crystal	space group	experiment	functional	result
orthorhombic Li3AlSiO5	Pna2_1	-	r2SCAN meta-GGA	stiffness coefficient c44 67.0 GPa; stiffness coefficient c55 57.5 GPa; stiffness coefficient c66 55.4 GPa
tetragonal ScRuSbO6	P4_2nm	-	r2SCAN and HSE06	stiffness coefficient c11 271 GPa; stiffness coefficient c12 188 GPa; stiffness coefficient c13 163 GPa; stiffness coefficient c33 417 GPa; stiffness coefficient c44 105 GPa; stiffness coefficient c66 210 GPa
trigonal WMoSeS3	P3m1	-	r2SCAN+rVV10 and r2SCAN	stiffness coefficient c11 232 GPa; stiffness coefficient c12 55.8 GPa; stiffness coefficient c13 10.6 GPa; stiffness coefficient c33 48.5 GPa; stiffness coefficient c44 15.6 GPa; stiffness coefficient c14 0.0 GPa
monoclinic MnInTeO6	Pc	-	r2SCAN+U and HSE06	stiffness coefficient c11 214 GPa; stiffness coefficient c12 136 GPa; stiffness coefficient c13 150 GPa; stiffness coefficient c22 210 GPa; stiffness coefficient c23 146 GPa; stiffness coefficient c33 358 GPa
tetragonal magnesium germanium phosphide	P-4m2	-	r2SCAN meta-GGA	stiffness coefficient c11 136 GPa; stiffness coefficient c12 19.9 GPa; stiffness coefficient c13 51.7 GPa; stiffness coefficient c33 129 GPa; stiffness coefficient c44 39.5 GPa; stiffness coefficient c66 15.1 GPa
Cu3PSe4	Pmn21	-	r2SCAN meta-GGA	stiffness coefficient c11 111 GPa; stiffness coefficient c12 55.4 GPa; stiffness coefficient c13 40.5 GPa; stiffness coefficient c22 114 GPa; stiffness coefficient c23 43.1 GPa; stiffness coefficient c33 146 GPa
wurtzstannite CZTS	-	-	r2SCAN meta-GGA	stiffness coefficient c11 123 GPa; stiffness coefficient c12 57.8 GPa; stiffness coefficient c13 44.9 GPa; stiffness coefficient c22 119 GPa; stiffness coefficient c23 46.3 GPa; stiffness coefficient c33 151 GPa
orthorhombic Sr2ZnHfS5	Cmc2_1	-	r2SCAN meta-GGA	stiffness coefficient c44 28.2 GPa; stiffness coefficient c55 35.8 GPa; stiffness coefficient c66 34.9 GPa
hexagonal lithium potassium sulfate	P6_3	C11 57.24 GPa (ultrasonic pulse echo overlap), C12 29.2 GPa (295 K, ultrasonic pulse echo), C13 22.37 GPa (ultrasonic pulse echo overlap), C33 67 GPa (295 K, ultrasonic pulse echo), C44 21.5 GPa (at room temperature, by ultrasonic measurement, on a single crystal)	r2SCAN meta-GGA	stiffness coefficient c11 59.7 GPa; stiffness coefficient c12 28.9 GPa; stiffness coefficient c13 24.4 GPa; stiffness coefficient c33 84.9 GPa; stiffness coefficient c44 22.8 GPa
tetragonal AgMgAsO4	I-4	-	r2SCAN meta-GGA	stiffness coefficient c11 89.3 GPa; stiffness coefficient c12 53.3 GPa; stiffness coefficient c13 59.0 GPa; stiffness coefficient c33 71.8 GPa; stiffness coefficient c44 16.8 GPa; stiffness coefficient c66 18.8 GPa
monoclinic Bi3FeO7	P2_1	-	r2SCAN+U and PBEsol+U	stiffness coefficient c46 -4.0 GPa
monoclinic Hf3O3N2	Cm	-	r2SCAN meta-GGA	stiffness coefficient c11 331 GPa; stiffness coefficient c12 155 GPa; stiffness coefficient c13 108 GPa; stiffness coefficient c22 343 GPa; stiffness coefficient c23 129 GPa; stiffness coefficient c33 338 GPa
orthorhombic CuGaTeS	I2_12_12_1	-	r2SCAN meta-GGA	stiffness coefficient c44 42.3 GPa; stiffness coefficient c55 40.1 GPa; stiffness coefficient c66 45.7 GPa
orthorhombic CdZnO2	Pmn2_1	-	r2SCAN meta-GGA	stiffness coefficient c44 46.0 GPa; stiffness coefficient c55 40.6 GPa; stiffness coefficient c66 13.1 GPa
monoclinic Ag2CdGeTe2Se2	C2	-	r2SCAN+rVV10 and r2SCAN	stiffness coefficient c44 18.7 GPa; stiffness coefficient c55 12.2 GPa; stiffness coefficient c66 19.2 GPa; stiffness coefficient c15 -2.6 GPa; stiffness coefficient c25 1.5 GPa; stiffness coefficient c35 7.4 GPa
tetragonal ZnInGaTe4	I-4	-	r2SCAN+rVV10 and r2SCAN	stiffness coefficient c16 0.8 GPa